Simulation summary

DFT-PBEsol predicts that the FeGa$_{2}$Al$_{6}$(10$\bar{1}$0) surface (P$\bar{6}$2m, No. 189) (12.1 Å thick film) has a density of states within about 0.2 eV of the Fermi energy of 0.399 states/eV per atom, a spin polarization near the Fermi level of 1.62 % and a maximum atom-resolved spin moment of 0.603 Bohr magnetons. HISS gives an ultrathin sheet of GeSiS$_{3}$ (P2$_{1}$/c, No. 14) (N = 2 layers) a calculated minimum vertical band gap of 3.375 eV. DFT-HSE06 gives the Cu$_{3}$O$_{2}$F$_{2}$(010) surface (P2$_{1}$/c, No. 14) (12.0 Å thick film) an average distance from each atom to its closest neighbor of 1.901 angstrom, a vertical distance between the film's topmost and bottommost nuclei of 10.80 angstrom and a minimum interatomic distance of 1.803 angstrom. MACE-MPA-0+D3(BJ) (machine-learned potential) gives GaAl2N3 (Cc) a formation enthalpy of -1.2 eV atom⁻¹. DFT-r2SCAN predicts that Ti$_{3}$VC$_{3}$ (Cmcm, No. 63) has an a of 8.276 angstrom, a unit cell dimension b of 8.651 angstrom and a cell length c of 4.354 angstrom. DFT-r2SCAN predicts that TiCu3 (Pm-3m) has a magnetic moment per atom of 0.4 Bohr magnetons per atom. DFT-PBEsol predicts that a Ti substitutional on Ba in BaCu$_{2}$O$_{2}$ (I4$_{1}$/amd, No. 141) (10% Ti doping) (remark: doubtful: the moment doesn't fit the electron count, so bands are partly filled on this k-mesh) has a calculated max. energy gap near E$_{F}$ of 1.046 eV and a calculated electronic gap between occupied and empty levels of 0.000 eV. DFT-r2SCAN predicts that Zr$_{4}$Nb$_{4}$Bi$_{3}$Sb (Amm2, No. 38) has an average volume per atom of 22 Å³/atom. MACE-MPA-0 (machine-learned potential) predicts that ordered Ga$_{2}$Si$_{0.5}$Ge$_{0.5}$Se (I$\bar{4}$, No. 82) has an average volume per atom of 24 Å³/atom. DFT-r2SCAN gives MgCd2ZnO4 (Cm) an a of 12.46 angstrom, a unit cell dimension b of 3.397 angstrom and a cell length c of 11.90 angstrom. TPSS gives InAl$_{4}$N$_{4}$As (I$\bar{4}$, No. 82) an electron band mass of 0.20 m₀. PET-OMat-S (machine-learned potential) predicts that the ordered CdSn$_{0.5}$Si$_{0.5}$As$_{2}$(100) surface (I$\bar{4}$, No. 82) (9.0 Å thick film) has a γ$_{surf}$ of 0.6 J m-2. DFT-PBEsol gives the Co$_{6}$Pd(100) surface (I4/mmm, No. 139) (6.3 Å thick film) a density of states within about 0.2 eV of the Fermi energy of 1.161 states/eV per atom, a spin polarization near the Fermi level of -71.49 % and a maximum atom-resolved spin moment of 1.931 Bohr magnetons. DFT-r2SCAN gives a Sn substitutional on Al in Zn$_{2}$AlTe$_{4}$ (P$\bar{4}$2m, No. 111) (1 out of 4) an a of 6.090 angstrom, a cell length c of 5.815 angstrom, an average distance from the impurity site to the 4 nearest atoms of 2.775 angstrom and a relative change in volume per atom of 1.410 %. PBEsol+DMFT predicts that a Pb substitutional on vanadium in 1T-vanadium(IV) sulfide (P$\bar{3}$m1, No. 164) (1 out of 9) has a highest long-lived on-site d-electron moment in the paramagnetic (PM) phase of 0.657 Bohr magnetons and a maximum short-time (τ = 0) d-shell moment of 1.932 Bohr magnetons. DFT-HSE06 predicts that a Pd substitutional on Ta (6-fold site) in Ta$_{4}$AlC$_{3}$ MAX phase (3.12% Pd doping) has a density of states within about 0.4 eV of the Fermi energy of 0.253 states/eV per atom. r2SCAN+rVV10 predicts that a Pb substitutional on In in InAl$_{3}$BAs$_{5}$ (R3m, No. 160) (1 out of 4) (remark: doubtful: the moment doesn't fit the electron count, so bands are partly filled on this k-mesh) has a total spin moment per cell of 0.556 Bohr magnetons and a maximum atom-resolved spin moment of 0.088 Bohr magnetons. r2SCAN+D4 predicts that a neutral Hg vacancy in Na2HgBr4 (Cmmm) (28-atom cell, from the pure elements) has a defect formation energy of 3.5 eV. WC gives LaAuAsH (P3m1, No. 156) (remark: doubtful: the gap is so narrow that the bands may be inverted) an electron band mass of 0.65 m₀. HSE12 gives Na2H4BO4Cl (P4/nmm) a calculated max. energy gap near E$_{F}$ of 7.180 eV and a calculated electronic gap between occupied and empty levels of 7.180 eV. DFT-HSE06 gives scheelite-type lutetium vanadate a calculated max. energy gap near E$_{F}$ of 4.332 eV and a calculated electronic gap between occupied and empty levels of 4.332 eV. In the lab, LuVO4 (I41/amd) shows a band gap of 3.79 eV (normal-incidence reflectance maximum). DFT-PBEsol predicts that Fe$_{3}$PbGe$_{2}$ (P6/mmm, No. 191) has a volumetric mass density of 9.608 g/cm³, an average distance from each atom to its closest neighbor of 2.467 angstrom, an a of 5.188 angstrom, a cell length c of 3.856 angstrom, a mean Ge–neighbor distance (6 nearest neighbors) of 2.441 angstrom and a mean Pb–neighbor distance (6 nearest neighbors) of 2.594 angstrom. DFT-HSE06 gives a Zn substitutional on Ga (site 1 of 4) in Ga$_{2}$AlNP$_{2}$ (Cm, No. 8) (1 out of 12) a calculated max. energy gap near E$_{F}$ of 0.673 eV and a calculated electronic gap between occupied and empty levels of 0.000 eV. DFT-r2SCAN gives the La$_{2}$RuPd(110) surface (Fm$\bar{3}$m, No. 225) (10.1 Å thick film) a vacuum work function of 2.8 eV. SevenNet-0 (machine-learned potential) predicts that Ir substituting for Si (4-fold site) in BaSi4O9 (P-6c2) (1 in 8) has a substitution energy of 8.0 eV. PBEsol+DMFT predicts that a (100) slab of CaNiPN (around 7 Å in thickness, indices relative to the ordered structure's axes, outermost Ca exchanged for Pb) has a highest long-lived on-site d-electron moment in the paramagnetic (PM) phase of 0.034 Bohr magnetons, a maximum short-time (τ = 0) d-shell moment of 0.807 Bohr magnetons and a mass enhancement factor of 1.038. BEEF-vdW gives barium indium oxide (P4/mmm, No. 123) a formation enthalpy of -2.1 eV atom⁻¹. DFT-PBEsol gives the (100) surface of NaAgIn2Te4 (I-42m) (12.8 Å film) a calculated band-gap energy of 0.5 eV. r2SCAN+D3(BJ) gives the La$_{2}$AuP$_{2}$O(110) surface (C2/m, No. 12) (8.0 Å thick film) a valence band maximum below the vacuum level of 3.0 eV. r2SCAN+rVV10 predicts that the (001) surface of FeSi2 (P4/mmm) (15.3 Å film) has a γ$_{surf}$ of 2.5 J m-2. DFT (LDA) gives ordered Mg$_{0.5}$Zn$_{1.5}$BiSbN$_{4}$ (P1, No. 1) (remark: doubtful: it includes the strain energy of another functional's geometry) a formation enthalpy of -0.1 eV atom⁻¹. HSE12s gives ordered AgInTe$_{0.25}$Se$_{1.75}$ (P1, No. 1) (remark: doubtful: it includes the strain energy of another functional's geometry) an excess enthalpy over a mechanical mixture of P21 AgInTe$_{2}$ and P21 AgInSe$_{2}$ of 2.062 meV atom⁻¹.